* rutile-type CoF2, cell parameters taken from MnF2: DFT-PBEsol lowest optical phonon at the zone centre (negative if imaginary) 121.7 cm⁻¹
* Ag2Zn [I4/mmm]: DFT-r2SCAN calculated band gap 0.00 eV
* Ge7Si [P3m1, trigonal], biaxial ε_∥ = +3%, (0001) plane: DFT-r2SCAN calculated band gap 0.00 eV
* Sb2O5 [P21/c, monoclinic]: DFT-r2SCAN (remark: doubtful) volume 11.4 Å³ per atom; vs experiment: Sb2O5 (C2/c): volume = 11.37 Å³/atom (diffraction)
* InScN2 [P3m1, trigonal], 3 GPa: DFT-PBEsol static dielectric constant 12.8
* ZrTa7Si8 [Amm2, orthorhombic]: PET-OMat-S (machine-learned potential) formation energy -0.30 eV per atom
* SrLaAuSi3 [Amm2, orthorhombic]: PET-MAD-S 1.6 (machine-learned potential) volume 23.0 Å³ per atom
* Pb6W2O10Br3Cl [Amm2, orthorhombic], [001] axis strained uniaxially by +2%: HSE06@PBE calculated smallest direct gap 3.925 eV
* Cu2InGaO4 [P-3m1]: GW (G0W0@PBE) calculated smallest direct gap 2.019 eV
* W4Mo3N7 [P-6m2, hexagonal], (11-20) plane strained biaxially by +2.4%, remaining dimensions unchanged: DFT-PBE density of states within about 0.4 eV of the Fermi level 0.594 states/eV per atom
* InGaSe2, nanosheet: PBEsol+D3 electron effective mass 0.16 electron masses
* GaAl2BN4 [Pm]: PET-OMAD-S (machine-learned potential) formation energy -1.04 eV per atom